compound, space group, method, remark, volume [Å³/atom], observed
Pb2GeSe4, Ama2, PBEsol, -, 27.2, -
Al₄Sb₃P, Imma, r²SCAN, -, 28.3, -
LuSeO₃F, P2₁/m, PET-OMat-S (machine-learned potential), -, 16.1, -
FeCo2Ni4, Cm, PET-OMat-S (machine-learned potential), -, 10.9, -
CsHgBrI₂, P2₁/m, HSE06, -, 51.4, -
BaLaNO, R3m, HSE06, -, 19.8, -
wolframite-type iron(II) molybdate, -, PBEsol, -, 10.5, -
BiF3, P-3c1, PBEsol, -, 12.8, "BiF3 (Fm-3m): volume = 12.10 Å³/atom (295 K, diffraction)"
U2ReAl3, P63/mmc, SevenNet-0 (machine-learned potential), -, 18.2, -
Cu₂P, P4/nmm, r²SCAN, -, 12.8, -
RbLuPo₂, R3̄m, PBEsol, doubtful: it relaxed to a cell whose proportions differ from the given one's by over 8%, 37.5, -
SrYF5, C2/m, HSE06, -, 19.9, -
Pt₃Ni₂Al, Cmmm, PET-OMat-S (machine-learned potential), -, 13.7, -
NbRh₂Zn, I4/mmm, PET-MAD-S 1.6 (machine-learned potential), doubtful: it relaxed to a cell whose proportions differ from the given one's by over 8%, 14.7, -
NaLi₂Rh₃S₆, R3̄, HSE06, -, 16.4, -
W2O3IBr3, Cm, rev-vdW-DF2, -, 23.7, -
Ta9Mo, C2/m, PBEsol, -, 17.4, -
Mn₄Co₈Zn₃In, Pm3̄m, MACE-MPA-0 (machine-learned potential), -, 12.3, -
Ti₆RhNi₅, C2/m, MACE-MPA-0 (machine-learned potential), -, 13.8, -
HfGeO4, I41/amd, PBEsol, -, 11.6, HfGeO4 (I41/a): volume = 10.34 Å³/atom (diffraction)
Tl4ZnHgSn2S8, P2, r²SCAN, -, 27.5, -
Mg₂Ta₄Se₃S₅, Pm, r²SCAN, -, 19.0, -
In₃GaN₄, I4̄2m, LAK, -, 15.0, -
Ti₂TaNbTe₂, P4mm, rev-vdW-DF2, -, 21.0, -